compound  symmetry  theory  modulus of elasticity in shear [GPa]  Young's modulus [GPa]  experiment
Ti₆ON₂  Pnnm  DFT-r2SCAN  116  293  -
Fe3Si  Fm-3m  DFT-r2SCAN  50  137  shear modulus = 88 GPa (experimental value quoted from Rausch and Kayser), Young's modulus = 200 GPa (polycrystal, 293 K, flexural resonance)
NiGa5  I4/mcm  DFT-r2SCAN  52  130  -
AgRhS₂  P2₁/m  r²SCAN+rVV10  24  66  -
silver carbonate  P2₁/m  r²SCAN+rVV10  19  52  -
Al₂Te₂Se  Imm2  r²SCAN+rVV10  19  47  -
ditantalum silicide  Pnma  r²SCAN+rVV10  126  318  -
CaAc2Ge2  P4/mbm  r²SCAN+rVV10  41  97  -
MnSb2O6  P-31m  r²SCAN+U  60  156  -
Ta4FeGe  P4/mcc  DFT-r2SCAN  119  301  -
C5A3 (pentacalcium trialuminate)  -  DFT-r2SCAN  50  130  -
LiZrSb  P4/nmm  r²SCAN+D4  44  110  -
Na₂Cu₂HfS₄  C2/m  r²SCAN+rVV10  25  66  -
BaLa2Fe2O7  I4/mmm  DFT-r2SCAN  77  199  -
MoNi₈  I4/mmm  DFT-PBEsol  100  265  -
Zr4CoN2  Cmcm  DFT-r2SCAN  111  276  -